Simulation summary

At the DFT-r2SCAN level, Cs6OTe2 in P-3m1, trigonal (remark: without LO-TO splitting) shows an ω_max(Γ) of 219 1/cm.

According to DFT-PBEsol, ScGaN2 in Pmmn, orthorhombic (remark: without LO-TO splitting) has an ω_max(Γ) of 632 1/cm.

At the MACE-MPA-0 (machine-learned potential) level, Ge3SnO6 in R-3, rhombohedral (remark: without LO-TO splitting) shows an ω_max(Γ) of 669 1/cm.

According to DFT-r2SCAN, InSbO3 in R3m, rhombohedral (external pressure of 6 GPa) (remark: without LO-TO splitting) has an ω_max(Γ) of 727 1/cm.

At the DFT (LDA) level, RbKNaBi in F-43m, cubic (remark: without LO-TO splitting) shows an ω_max(Γ) of 127 1/cm.

At the DFT-r2SCAN level, Ca2CdO3 in P-3m1, trigonal (cell parameters taken from Ca2MgO3) (remark: without LO-TO splitting) shows an ω_max(Γ) of 568 1/cm.

At the DFT-r2SCAN level, MoNi5 in Cmmm (remark: without LO-TO splitting) shows an ω_max(Γ) of 271 1/cm.

According to DFT-PBEsol, LuWO4 in P2/c (remark: without LO-TO splitting) has an ω_max(Γ) of 822 1/cm.

At the MACE-MPA-0 (machine-learned potential) level, MgHg3S2Se2 in R3m, rhombohedral (remark: without LO-TO splitting) shows an ω_max(Γ) of 277 1/cm.

According to DFT (LDA), 1T-ZrTe2 (+1.5% axial strain in the [1-100] direction) (remark: without LO-TO splitting) has an ω_max(Γ) of 221 1/cm.

Experimentally, unstrained BN (hexagonal, AA' stacking, P63/mmc) has a highest zone-centre phonon of 1366 cm⁻¹ (Raman spectroscopy). According to rev-vdW-DF2, h-BN (uniaxially strained by +1% along [11-20], zero transverse strain) (remark: without LO-TO splitting) has an ω_max(Γ) of 1319 1/cm.

Experiment gives CsF (Fm-3m) a highest zone-centre phonon of 127 cm⁻¹ (film, far-infrared transmission). According to DFT-PBEsol, rock salt CsF (remark: without LO-TO splitting) has an ω_max(Γ) of 115 1/cm.

According to DFT-HSE06, Os3As2 in P-3m1, trigonal (shear strain of +3% between the [0001] and [11-20] directions) (remark: without LO-TO splitting) has an ω_max(Γ) of 293 1/cm.

At the PET-MAD-S 1.6 (machine-learned potential) level, TaGaP in P4/nmm, tetragonal (cell parameters taken from TaSiP) (remark: without LO-TO splitting) shows an ω_max(Γ) of 336 1/cm.

According to DFT-r2SCAN, La4O in Pm-3m, cubic (under biaxial strain of -1.6% in the (110) plane) (remark: without LO-TO splitting) has an ω_max(Γ) of 276 1/cm.

At the SevenNet-l3i5 (machine-learned potential) level, HgSnCl6 in R-3 (remark: without LO-TO splitting) shows an ω_max(Γ) of 292 1/cm.